[AM05] MoPt2-type VPt2: formation energy from the elements = -0.6 eV atom⁻¹ [experiment: formation enthalpy -111.6 kJ/mol (direct synthesis calorimetry at 1473 K)]